crystal; symmetry; case; method; remark; computed band-gap energy [eV]; experiment
SiSn; P63mc; -; DFT-PBE; -; 0.19; -
CuS; -; 2D sheet; DFT-HSE06; -; 0.00; -
Pb2O3; P21/c; +3.6% [100] uniaxial strain; HSEsol; -; 1.89; -
NiAuSn8; C222; -; optB88-vdW; -; 0.00; -
SnBr2; Pnma; -3.6% biaxial strain in (001), no Poisson relaxation; HSE06@PBE; -; 2.95; unstrained SnBr2 (Pnma): band gap 3.5 eV (single crystal, 300 K, optical absorption)
Mo3SiC4; P-43m; -; DFT-PBE; -; 0.00; -
HfTiI8; P2; -; GW (G₀W₀@PBE); -; 2.54; -
Cs2Nb2I3Br3; Amm2; (001) biaxial strain, ε = -0.5%; HSE06@PBE; -; 1.44; -
ZnHfO3; R3c; shear strain of +4.5% between the [11-20] and [0001] directions; PBE0@PBE; -; 6.19; -
Sb2CoFeO6; R3; -; DFT-PBEsol; doubtful; 0.18; -
GeSi3O8; Cmmm; shear strain of +1.12% between the [010] and [001] directions; HSE06@PBE; -; 5.93; -
Li2TaNbO6; R-3; (10-10) biaxial strain, ε = +1%; HSE06@PBE; -; 4.66; -
Zn2SSe; P-4m2; (110) biaxial strain, ε = -0.75%; PBE+D3(BJ); -; 1.64; -
rocksalt BaO; -; -; rSCAN; -; 2.35; band gap 4.2 eV (single crystal)
MnCo7; P4/mmm; +3% biaxial strain in (001), no Poisson relaxation; DFT-PBEsol; -; 0.00; -
Ta6C5; C2/m; constrained to the Mo6C5 lattice; DFT-r2SCAN; -; 0.00; -